Computed values

We ran HSE on monoclinic Ba3Pb3Ta4S16 (C2/m) and found that its calculated Eg (direct) is 2.710 eV. We ran HSE06@PBE on AgI-IV and found that its calculated Eg (direct) is 2.188 eV. In the lab, AgI (P63mc) shows a band gap of 2.8 eV. We ran GW (G0W0 from PBE) on BaTiO3 (Pm-3m) (on the lattice of PbTiO3) and found that its calculated Eg (direct) is 3.281 eV. In the lab, unstrained BaTiO3 (Pm-3m) shows a band gap of 3.41 eV (thermal gap from high-temperature equilibrium conductivity (above 600 C), conductivity minimum vs PO2). When 3C-GaP is calculated with GGA-PBEsol, the calculated Eg (direct) is 1.797 eV. In experiments on it, the smallest direct gap is 2.88 eV (0 K). When an atomically thin sheet of ordered InSe0.5S0.5 is calculated with HSE, the calculated Eg (direct) is 2.807 eV. When orthorhombic MgCuP (Pnma) (+5.4% shear deformation between [001] and [010]) is calculated with HSEsol, the calculated Eg (direct) is 1.352 eV. When tetragonal La2S2Te (I4/mmm) (under 2 GPa) is calculated with HSE06@PBE, the calculated Eg (direct) is 1.939 eV. When a sheet of CdTeMoO6 is calculated with PBE0@PBE, the calculated Eg (direct) is 5.566 eV.